Calculated properties

With r²SCAN+D4, we obtain for hexagonal HgTe (mercury(II) telluride) [P6₃/mmc, No. 194] an average volume per atom of 28.3 Å³/atom. When HgTe (F-43m) is measured, the volume is 34.01 Å³/atom (diffraction).
With r2SCAN, we obtain for monoclinic KTlI₂ [C2/m, No. 12] an average volume per atom of 49.1 Å³/atom.